Formula	Space group	System	measured	Functional	Remark	Result
polar orthorhombic Hf₀.₅Zr₀.₅O₂ (space group 29) with cation-site Ba at 3.12% and compensating O vacancies on 1.56% of the O sublattice	-	(111) film, 0% epitaxial strain, one Zr₁₆Hf₁₅BaO₆₃ SQS supercell	-	r2SCAN+rVV10	-	volume per cation site 33.80 Å³; mean polar displacement of the anions from their fluorite sites 0.290 Å; mean in-plane stress (positive if tensile) -0.2 GPa
hydroxylated monoclinic ZrO₂(1̄11) with 4.5 bridging OH nm⁻²	-	reaction C6H11O* + H2O → C6H12O + OH* at a full inhibitor layer of 3-hexyne (bound by hexyne + H* → C6H11*; 3.0 per nm²), 1.33 nm² supercell	-	ωB97M-V//r2SCAN+rVV10	r2SCAN+rVV10 missed its lab check on layers' densities and losses; the top comes before the co-reactant splits	activation barrier (from the adsorbed state) 1.57 eV; transition-state energy (relative to the separated reactants) 0.34 eV
gas-phase reaction VO(OiPr)3 → V(O)H(OiPr)2 + Me2CO	-	-	-	CCSD(T)//PBE0-D3(BJ)	not checked against measurements	activation enthalpy at 298 K (one step) 202.0 kJ/mol
β-Si₃N₄ (0001) surface with NH₂ and NH densities of 6.0 and 6.0 nm⁻², respectively	-	reaction N-H* + N-SiH2Cl* → (N)2SiH2* + HCl (later ligand exchange; following N-H* + SiH2Cl2 → N-SiH2Cl* + HCl; the grafted Si is bonded to one NH of the surface), 1.50 nm² surface cell	-	ωB97M-V//r2SCAN+rVV10	not checked against measurements	reaction energy (to the separated products, at the best site found) 1.08 eV
amorphous SiO_x network with stoichiometry x = 1.5 (represented by Si₄₄O₆₆)	-	reaction Si-O + H2O → Si-OH + H-O of one molecule with one Si-O bond, typical-bond average, N = 3	-	r2SCAN+rVV10	this method missed its lab check on reaction energies; the glass is a bond-switching model; at some sites the attacked bond doesn't fully break	reaction energy (from the free gas and the empty glass, negative if favourable) 0.46 eV
m-HfO₂(1̄11) fluorinated to 18.3 F atoms/nm²	-	one impact of a neutral 25 eV Ar atom, incident along the normal, aimed at a point 0.1 Å from the middle of the widest gap between the top atoms, on a line that passes 1.73 Å from F 1.0 Å above the top and 1.85 Å from F 0.3 Å above the top, slab at 0 K	-	r2SCAN molecular dynamics	one trajectory, not a mean	kinetic energy of the atoms that stay (at the run's end, after 181 fs) 7.39 eV; gain in potential energy (at the run's end, after 181 fs) 7.61 eV; energy carried off by the damping that stands for the surrounding solid (at the run's end, after 181 fs) 2.16 eV
CH₄ + bare rutile TiO₂(110) system	-	0.87 intact molecules per nm²	-	ωB97M-V//r2SCAN+rVV10	depends on the slab's thickness	adsorption energy (negative if bound) -0.32 eV
cubic Y₂O₃	-	vacancy-assisted diffusion of substitutional Ge on Y sites, path: the lowest for long-range travel, charge -2	-	r2SCAN	a rival form or path lies close; not checked against measurements	lowest principal value of the saddle's elastic dipole less the ground state's orientation average (positive if it expands the crystal) -9.9 eV; middle principal value of the saddle's elastic dipole less the ground state's orientation average (positive if it expands the crystal) -1.1 eV; highest principal value of the saddle's elastic dipole less the ground state's orientation average (positive if it expands the crystal) 5.4 eV
amorphous Al₂O₃ surface with an OH density of 7.2 nm⁻²	-	iodoethane adsorbed, 1.11 nm² supercell	-	r2SCAN+rVV10	not checked against measurements; one patch of a glass that a learned potential made; the slab has a lower form	molecular adsorption energy (negative if bound) -0.66 eV
adsorbed rhodium cluster of 6 atoms on single-layer MoS₂	-	lowest-energy structure found, unreacted with the surface	-	PBEsol	the same calculation in r2SCAN+rVV10 missed its lab check	binding energy per atom against isolated adatoms (positive if bound) 0.86 eV; energy to detach one atom as an isolated adatom 1.41 eV; energy per atom relative to the bulk metal 1.96 eV; binding energy per atom against free atoms (positive if bound) 4.71 eV; energy to split into adsorbed clusters of 4 and 2 atoms 1.69 eV
Si at the [001] Σ13 (320) symmetric tilt grain boundary in fcc Cu	-	solute coverage of one atom per 0.69 nm²	-	RPBE	the same calculation in r2SCAN missed its lab check	segregation energy from a substitutional site in bulk Cu (negative if bound) (most stable site) -0.31 eV
gallium nitride (GaN)	P6₃mc	B4 phase, fixed isotropic pressure 4 GPa, tensile axis [0001], all other stresses relaxed, hydrostatic state as the reference for stress and strain	-	r2SCAN	-	lowest phonon frequency (over a small supercell's wavevectors without the translations, negative if imaginary, at 12.5% tensile strain) 3.00 THz
O-vacancy defect in a-In-Ga-Zn-O of metal composition In:Ga:Zn = 2:3:1 (atomic)	-	averaged across samples	-	HISS	a learned potential made the glass; not checked against measurements	transition level below conduction band (+2/0, between each charge's most stable site) 0.15 eV
a-SiO₂/β-Ga₂O₃(010)	-	model's 63 O atoms bonded to two Si in the amorphous SiO2 in a stack	-	PBEsol on HSE06 geometries	atoms' shifts narrowly missed their lab check; one small model of the interface; includes this model's interface dipole	mean initial-state O 1s binding-energy shift (relative to the mean line inside the β-Ga2O3) -0.45 eV; lowest initial-state O 1s binding-energy shift (relative to the mean line inside the β-Ga2O3) -0.94 eV; highest initial-state O 1s binding-energy shift (relative to the mean line inside the β-Ga2O3) 0.73 eV
SiH₃(NiPr₂) on TiN(111) covered by a full layer of O at the positions the next N atoms would take	-	1.08 intact molecules per nm²	-	r2SCAN+rVV10	an idealized termination; at best metastable, as a reacted form is lower in r2SCAN+rVV10; a bond of the surface opens	deformation energy of the surface 1.51 eV; deformation energy of the adsorbate 0.58 eV; interaction energy of the deformed adsorbate and surface -2.94 eV; nonlocal dispersion term of the adsorption energy -0.54 eV
uncovered (110) face of molybdenum	-	band of the symmetric C-H stretch of CH3 bonded to C (one mode per cell) at the reacting site after the step EtSH → SEt* + H* (EtSH dissociates at a bond to H), cell area 1.1 nm²	-	rev-vdW-DF2	the product may have lower forms	mean length of the stretching bonds 1.102 Å
aqueous [Ta(C₇H₅O₂)(OH)₄(H₂O)] complex	-	distorted octahedral, singlet, ligand bound by 1 carboxyl O; ligand, in any protonation state: benzoate	-	ωB97M-V/SMD//B3LYP-D4 with no outer waters	-	Wiberg bond order from Ta to the ligand's carboxyl O 0.50; lowest Wiberg bond order from Ta to hydroxide 0.87; highest Wiberg bond order from Ta to hydroxide 0.94; Wiberg bond order from Ta to water 0.31
W substituting for Ru at the Σ5 (310)[001] symmetric tilt grain boundary in CsCl-type RuAl	-	1.18 solute atoms per nm²	-	LAK + Landauer transport	the same calculation in r2SCAN missed its lab check on pure metals' clean boundaries; may not be converged	specific resistance added to the clean boundary's 0.11 fΩ m²; specific resistance 2.68 fΩ m²; mean electron reflection probability 77.7 %; Landauer conductance per area 0.2902 ×10¹⁵ S/m²
reaction Ir(CH2CHCHCH2)Cp(g) + 30/13 H2O(g) → Ir(s) + 10/13 CpH(g) + CH2CHCHCH2(g) + 15/13 CO2(g) + 5/2 H2(g)	-	-	-	rev-vdW-DF2	this method missed its lab check, putting depositions too far uphill	electronic reaction energy 0.27 eV; reaction free energy with each gas at 1 bar (200 °C) -1.57 eV; reaction free energy with each gas at 1 bar (300 °C) -1.86 eV; reaction free energy with each gas at 1 bar (400 °C) -2.14 eV
beta-Ga2O3	C2/m	W on Ga's site, charge +2, spin 1/2, on the Ga site with 6 O at a mean 2.00 Å, about Cs symmetry, nucleus: Ga with 4 O at 1.81 to 1.93 Å, 3.4 Å from the atom with the most spin	-	HSE06	the isotropic part lacks core polarization	isotropic ⁶⁹Ga hyperfine coupling a 5.20 MHz; axial ⁶⁹Ga hyperfine coupling b (A∥ = a + 2b) 0.41 MHz
H/Ge(001)-(2×1), H-covered everywhere but the reaction site	-	reaction AsH2C(CH3)3(g) → AsHC(CH3)3* + H* (dissociative adsorption) at the two atoms of one dimer (bare Ge and bare Ge), 2.56 nm² surface cell	-	transition-state theory on HSE06-D3(BJ)//r2SCAN+rVV10	r2SCAN+rVV10 missed its lab check on barriers	log10 of the rate constant of crossing the barrier in s⁻¹ (from the adsorbed state, 300 °C) 7.3; log10 of the rate constant of crossing the barrier in s⁻¹ (from the adsorbed state, 400 °C) 8.1; log10 of the rate constant of crossing the barrier in s⁻¹ (from the adsorbed state, 500 °C) 8.7
W	Im3̄m	(110)-oriented surface, unreconstructed surface	work function = 5.25 eV (bcc, (110) face, thermionic emission)	LDA on rescaled PBEsol geometries	not checked against measurements	work function 5.1 eV
O-site N dopant in amorphous InGaZnO (In/Ga/Zn = 2/1/2)	-	O site, original bond lengths 1.97 Å (Zn), 2.04 Å (In), 2.09 Å (In)	-	DD-PBE0	a learned potential made the glass; not checked against measurements, and a related check on crystals missed; a single hole may be bound too weakly; one site in one model	transition level below conduction band (+1/0) 1.20 eV; transition level below conduction band (0/-1) 0.40 eV; transition level above valence band (+1/0) 2.02 eV; transition level above valence band (0/-1) 2.82 eV
freestanding Hf₀.₅Zr₀.₅O₂ membrane with (001) faces and 6 cation layers, derived from the monoclinic P21/c polymorph	-	Hf and Zr on alternating planes, each surface covered with 3 H₂O per 27 Å² cell	-	r2SCAN+rVV10	not checked against measurements; some molecules are loosely bound and turn easily; sensitive to the arrangement of H	magnitude of the difference between its faces' vacuum levels 0.25 eV; change in ionisation energy from the bare film (from the bulk band edge, mean of both faces) -1.83 eV